Computed values

Formula	Space group	System	Method	Remark	Result	measured
Gd2Co2Ni7Sn	Cmmm	-	PBE+U	-	maximum atom-resolved spin moment 6.970 Bohr magnetons	-
BN	No. 187	-	GFN1-xTB (tight binding)	-	G_VRH 78.57 GPa; polycrystalline Young's modulus (Hill) 195.0 GPa; relative energy vs. the R3m polymorph 0.02 meV per atom; Poisson's ratio (Hill) 0.241	BN (cubic, F-43m): Poisson's ratio 0.15; BN (zincblende, F-43m): shear modulus 410 GPa (ceramic, resonance ultrasound spectroscopy with micromechanics correction); BN (α, P63/mmc): Young's modulus 84.83 GPa (ceramic, 298 K, hot-pressed, parallel to pressing direction)
HfTi3TaN5	No. 160	-	PBE	-	D(E) averaged from about 0.2 eV below to about 0.2 eV above EF 0.402 states/eV per atom	-
W4Ag	No. 87	-	PET-OMAD-S (machine-learned potential)	without LO-TO splitting	top zone-centre optical mode 195 cm-1	-
PbSnSb2	R3m	-	PET-MAD-S 1.6+D3(BJ) (machine-learned potential)	-	average volume per atom 40.3 Å³/atom	-
LiMnVF6	P321	-	r²SCAN	-	maximum atom-resolved spin moment 4.630 Bohr magnetons	-
Ga2AlAs3	No. 119	-	MACE-MPA-0 (machine-learned potential)	-	enthalpy of formation -0.40 eV per atom	-
YInN2	No. 59	-	LDA	doubtful: it includes the strain energy of another functional's geometry	energy difference ΔE with respect to the Cmmm ordered configuration -21.70 meV per atom	-
LaRu2P2	No. 139	-	PBEsol	-	average volume per atom 17.1 Å³/atom	-
TiNb3Co8	P-4m2	-	MACE-MPA-0 (machine-learned potential)	-	elastic modulus C44 74.66 GPa	-
Sn5Ge3	No. 215	(001) biaxial strain, ε = -1.2%	PBE	-	D(E) averaged from about 0.2 eV below to about 0.2 eV above EF 0.070 states/eV per atom; E_strain 1.971 meV per atom; average in-plane stress (tensile positive) -0.857 GPa	-
KCaBr2I	No. 51	-	AM05	-	average volume per atom 38.5 Å³/atom	-
VS2	-	nanosheet	PBE	-	magnetic moment per atom 0.16 Bohr magnetons per atom	-
Fe4Co3Pd	No. 229	-1.5% [111] uniaxial strain	SevenNet-l3i5 (machine-learned potential)	-	average volume per atom 12.4 Å³/atom	-
Ba2BiTaO6	No. 25	-	HSE06	-	calculated lowest direct band-gap energy E_dir 3.266 eV	Ba2BiTaO6 (R-3): band gap 3.2 eV (film, 40 nm, optical absorption)
Sn2HfRuO6	No. 12	-	SevenNet-0 (machine-learned potential)	-	average volume per atom 13.1 Å³/atom	-